{"formula": "Mn5Si3O12", "sg": "Ia-3d", "xc": "r2SCAN meta-GGA", "G (polycrystalline average) [GPa]": 56.6, "polycrystalline elastic modulus E [GPa]": 151, "polycrystalline Poisson's ratio ν": 0.336}
{"formula": "NbRh₃", "sg": "Pm-3m", "xc": "rVV10", "G (polycrystalline average) [GPa]": 141, "polycrystalline elastic modulus E [GPa]": 355, "polycrystalline Poisson's ratio ν": 0.255, "elastic modulus C11 [GPa]": 380, "elastic modulus C12 [GPa]": 172, "elastic modulus C13 [GPa]": 172}
{"formula": "Ag (silver)", "sg": "Fm-3m", "xc": "r2SCAN+D4", "G (polycrystalline average) [GPa]": 31.5, "polycrystalline elastic modulus E [GPa]": 86.3, "polycrystalline Poisson's ratio ν": 0.369, "elastic modulus C11 [GPa]": 132, "elastic modulus C12 [GPa]": 98.8, "elastic modulus C13 [GPa]": 98.8, "experiment": "shear modulus 29.5 GPa, Young's modulus 80 GPa (fcc, 293 K), Poisson's ratio 0.379 (polycrystal, drawn rod, static lateral contraction), C11 122.2 GPa (single crystal), C12 93.67 GPa (single crystal, 293 K, adiabatic)"}
{"formula": "bcc barium", "xc": "RPBE", "G (polycrystalline average) [GPa]": 5.13, "polycrystalline elastic modulus E [GPa]": 12.7, "polycrystalline Poisson's ratio ν": 0.233, "elastic modulus C11 [GPa]": 10.6, "elastic modulus C12 [GPa]": 6.6, "elastic modulus C13 [GPa]": 6.6, "experiment": "shear modulus 4.9 GPa (bcc), Young's modulus 12.65 GPa (polycrystal, 298 K), Poisson's ratio 0.28 (bcc, polycrystal, derived from measured elastic moduli), C11 12.6 GPa (single crystal), C12 8 GPa (single crystal)"}
{"formula": "NdScO₃ (neodymium scandate)", "sg": "Pnma", "xc": "vdW-DF-cx", "G (polycrystalline average) [GPa]": 85.9, "polycrystalline elastic modulus E [GPa]": 221, "polycrystalline Poisson's ratio ν": 0.286, "elastic modulus C11 [GPa]": 281, "elastic modulus C12 [GPa]": 113, "elastic modulus C13 [GPa]": 132}
{"formula": "cubic cadmium sulfide", "sg": "F-43m", "xc": "r2SCAN+D4", "G (polycrystalline average) [GPa]": 16.7, "polycrystalline elastic modulus E [GPa]": 45.9, "polycrystalline Poisson's ratio ν": 0.377, "elastic modulus C11 [GPa]": 74.1, "elastic modulus C12 [GPa]": 56.4, "elastic modulus C13 [GPa]": 56.4, "experiment": "CdS (P63mc): shear modulus 15 GPa, Young's modulus 42 GPa, Poisson's ratio 0.38"}
{"formula": "Ca₃Cr₂Si₃O₁₂", "sg": "Ia-3d", "xc": "r2SCAN+D4", "G (polycrystalline average) [GPa]": 96.9, "polycrystalline elastic modulus E [GPa]": 243, "polycrystalline Poisson's ratio ν": 0.254, "elastic modulus C11 [GPa]": 316, "elastic modulus C12 [GPa]": 88.6, "elastic modulus C13 [GPa]": 88.6, "experiment": "shear modulus 92 GPa (uvarovite, garnet, single crystal, 298 K), C11 304 GPa (uvarovite, garnet, single crystal, 298 K), C12 91 GPa (uvarovite, garnet, single crystal, 298 K)"}
{"formula": "wulfenite (lead molybdate)", "xc": "vdW-DF2", "G (polycrystalline average) [GPa]": 24.2, "polycrystalline elastic modulus E [GPa]": 64.5, "polycrystalline Poisson's ratio ν": 0.334, "elastic modulus C11 [GPa]": 97.6, "elastic modulus C12 [GPa]": 57.7, "elastic modulus C13 [GPa]": 47.7, "experiment": "shear modulus 24.5 GPa (wulfenite, single crystal, 298 K, isotropic average), Young's modulus 66 GPa, Poisson's ratio 0.35, C11 109.2 GPa (experiment of Coquin 1971), C12 68 GPa (wulfenite, 298 K), C13 50.7 GPa (experiment of Gabrielyan 1975)"}
{"formula": "pyrite-type nickel disulfide", "sg": "Pa-3", "xc": "HSEsol", "G (polycrystalline average) [GPa]": 74.5, "polycrystalline elastic modulus E [GPa]": 179, "polycrystalline Poisson's ratio ν": 0.201, "elastic modulus C11 [GPa]": 206, "elastic modulus C12 [GPa]": 46.6, "elastic modulus C13 [GPa]": 46.6}
{"formula": "AlB2-type vanadium diboride", "xc": "LAK", "G (polycrystalline average) [GPa]": 260, "polycrystalline elastic modulus E [GPa]": 603, "polycrystalline Poisson's ratio ν": 0.161, "elastic modulus C11 [GPa]": 722, "elastic modulus C12 [GPa]": 115, "elastic modulus C13 [GPa]": 124, "experiment": "Young's modulus 510 GPa"}
{"formula": "orthorhombic cesium lead bromide", "xc": "AM05", "G (polycrystalline average) [GPa]": 6.97, "polycrystalline elastic modulus E [GPa]": 18.4, "polycrystalline Poisson's ratio ν": 0.322, "elastic modulus C11 [GPa]": 27.2, "elastic modulus C12 [GPa]": 9.6, "elastic modulus C13 [GPa]": 16.2, "experiment": "Young's modulus 15.8 GPa"}
{"formula": "alpha-titanium", "sg": "P6₃/mmc", "xc": "HSE06 hybrid DFT", "G (polycrystalline average) [GPa]": 73.3, "polycrystalline elastic modulus E [GPa]": 185, "polycrystalline Poisson's ratio ν": 0.259, "elastic modulus C11 [GPa]": 225, "elastic modulus C12 [GPa]": 83.9, "elastic modulus C13 [GPa]": 75.1, "experiment": "shear modulus 44.8 GPa (polycrystal, 298 K), Young's modulus 105 GPa (293 K), Poisson's ratio 0.32 (α hcp), C11 162 GPa (hcp alpha, single crystal, ultrasonic), C12 92 GPa (hcp), C13 69 GPa (hcp alpha, single crystal, ultrasonic)"}
{"formula": "dimorphite (tetraarsenic trisulfide)", "xc": "r2SCAN+rVV10", "G (polycrystalline average) [GPa]": 6.11, "polycrystalline elastic modulus E [GPa]": 15.5, "polycrystalline Poisson's ratio ν": 0.270, "elastic modulus C11 [GPa]": 19.6, "elastic modulus C12 [GPa]": 8.1, "elastic modulus C13 [GPa]": 7.4}
{"formula": "C14 TiCr₂", "xc": "vdW-DF3-opt2", "G (polycrystalline average) [GPa]": 70.3, "polycrystalline elastic modulus E [GPa]": 190, "polycrystalline Poisson's ratio ν": 0.348, "elastic modulus C11 [GPa]": 324, "elastic modulus C12 [GPa]": 150, "elastic modulus C13 [GPa]": 156}
{"formula": "spinel zinc thiochromite", "sg": "Fd-3m", "xc": "PBE+U", "G (polycrystalline average) [GPa]": 41.0, "polycrystalline elastic modulus E [GPa]": 106, "polycrystalline Poisson's ratio ν": 0.289, "elastic modulus C11 [GPa]": 127, "elastic modulus C12 [GPa]": 61.6, "elastic modulus C13 [GPa]": 61.6}
{"formula": "cubic iron(II,III) oxide", "xc": "revPBE+D3", "remark": "D3 may have made this false", "G (polycrystalline average) [GPa]": 52.7, "polycrystalline elastic modulus E [GPa]": 143, "polycrystalline Poisson's ratio ν": 0.360, "elastic modulus C11 [GPa]": 233, "elastic modulus C12 [GPa]": 140, "elastic modulus C13 [GPa]": 140, "experiment": "shear modulus 55.5 GPa (ultrasonic interferometry in a multi-anvil press), Young's modulus 230.8 GPa (magnetite), Poisson's ratio 0.26 (magnetite), C11 270 GPa (magnetite, spinel, single crystal, 298 K), C12 104 GPa (magnetite, spinel, single crystal, 298 K)"}